First-principles data

At the PBE+D3(BJ) level, a sheet of 3R-NbSe2 (1 monolayer) shows a cleavage energy of 0.60 J/m².
When Na (Im-3m) is measured, the mean surface energy is 0.234 J/m² (estimated from the liquid's surface energy at the melting point). At the PET-OMAD-S (machine-learned potential) level, the (001) surface of Na (space group Pm-3n) (7.5 Å film) shows a surface energy of 0.22 J/m².
At the DFT-PBE level, a Pb-for-Al substitution in Al4 Cu1 Ti1 (space group I4/mmm) (1 out of 16) (remark: doubtful: it includes the strain energy of another functional's geometry) shows a substitution energy of 0.03 eV.
According to PBE+D3(BJ), a sheet of Hf1 Se6 Sn2 (space group C2/m) (thickness of 2 layers) has a calculated band gap of 0.29 eV.
At the DFT-PBEsol level, Ge2 O8 Ti1 Zr1 (space group Immm) shows a formation energy of -2.47 eV per atom.
According to DFT-PBE, GeHf3Sn2N8 (space group Pm) (remark: doubtful) has a hole mass (harmonic mean over directions) of 2.176 m_e.
According to DFT-PBE, C2 Hf1 Zr1 (space group R-3m) has a density of states within about 0.2 eV of the Fermi level of 0.148 states/eV per atom.
At the AM05 level, Al2 As1 Ga3 In1 N5 (space group P3) (remark: doubtful: it includes the strain energy of another functional's geometry) shows a formation energy of -0.63 eV per atom.
As measured, Ag (Fm-3m) has a mean surface energy of 1.14 J/m². At the DFT-PBEsol level, the (0001) surface of 4H-Ag (space group P63/mmc) (7.3 Å film) shows a surface energy of 0.97 J/m².
According to PBE+D4, Al1 Ga1 N2(11-20) surface (space group R3m) (slab thickness = 9.4 Å) has a calculated smallest direct gap of 2.204 eV.
According to TPSS, C1 Hf1 N1 Zr1 (space group I-4m2) has a density of states within about 0.4 eV of the Fermi level of 0.222 states/eV per atom.
According to DFT (LDA), Al3 In3 N4 P2 (space group P3m1) has a density of states within about 0.4 eV of the Fermi level of 0.089 states/eV per atom.
According to DFT-PBE, ScInAl2Zn2O8 (space group Pm) has a formation energy of -2.38 eV per atom.
According to r2SCAN+D3(BJ)-ATM, a Si-for-Sb substitution (site 3 of 4) in a sheet of S1 Sb6 Se4 Te4 (doped with 16.7% silicon) (remark: doubtful) has an electron affinity of 4.79 eV.
According to DFT-PBE, P substituting for S (site 3 of 3) in Hg6S3Se2Te (space group P3m1) (8.33% P) (remark: doubtful) has a net spin moment of the cell of 0.392 μB and a largest spin moment on one atom of 0.043 μB.
According to PET-OMat-S (machine-learned potential), Ge1 Si1 Sn2 (space group Imm2) has a formation energy of 0.10 eV per atom.